r2SCAN predicts that tetragonal Hf2 O6 Zr1 (space group I4/mmm) (at 8 gigapascals) has a volume of 10.5 Å³/atom.

LDA gives trigonal Ge2 Sb1 Sc1 Te5 (space group P3m1) a formation energy of -0.41 eV/atom.

PET-MAD-S 1.6 (machine-learned potential) predicts that orthorhombic Nb3 P4 Ta1 (space group Pmm2) has a lowest optical phonon at the zone centre (negative if imaginary) of 77.65 cm⁻¹.

PBEsol gives ZrSiC2 (space group P63mc) a hole mass (harmonic mean over directions) of 0.709 m_e.

PBEsol gives cubic In1 Li2 Sn1 (space group Fm-3m) (remark: without LO-TO splitting) a highest zone-center phonon frequency of 294 cm-1.

PBEsol gives GeSi3 (space group Imm2) (+1% biaxial strain in the (010) plane) a calculated band gap of 0.26 eV.

PBEsol gives tetragonal Cu2 Mn1 Si1 Te4 (space group I-42m) (at 4 gigapascals) a lattice constant a of 5.884 Å, a lattice constant c of 11.41 Å, a density of 6.055 g/cm³ and a mean distance to the nearest neighbour of 2.505 Å.

revTPSS predicts that GeSiN2O (space group P21) (-1% uniaxial strain along [010]) has a calculated smallest direct gap of 3.968 eV.

MS2 predicts that triclinic Al2 In1 N4 Sc1 (space group P1) (P1-type order, 67% pairs of dissimilar atoms) (remark: doubtful) has a hole mass (harmonic mean over directions) of 1.195 m_e.

SevenNet-l3i5 (machine-learned potential) gives monoclinic Cl8 Hg1 Rb4 Zn1 (space group Pm) a volume of 35.3 Å³/atom.

EAM (force field) predicts that orthorhombic Co1 Fe2 Ni5 (space group Pmmm) has a volume of 11.1 Å³/atom.

PBE gives Ag3Pt (space group Pm-3m) a volume of 17.1 Å³/atom.

MACE-MPA-0 (machine-learned potential) predicts that monoclinic Cr3 O8 Sn1 (space group C2/m) has a bulk modulus of 175 GPa.

PBE gives trigonal C3 Nb3 Si1 V1 (space group P3m1) a formation energy of -0.57 eV/atom.

LDA predicts that hexagonal Cr1 Ge3 La1 (space group P6_3/mmc) (spins antiparallel between neighbouring (0001) planes) has a density of states within about 0.4 eV of the Fermi level of 0.599 states/eV per atom and a largest spin moment on one atom of 1.361 μB. As measured, Cr1 Ge3 La1 (hexagonal BaNiO3-type, P63/mmc) has an ordered moment of 1.25 μB (for Cr).

r2SCAN+SOC gives Hf3ZrO8 (space group P-42m) (-1.5% biaxial strain in the (001) plane) a calculated band gap of 5.11 eV.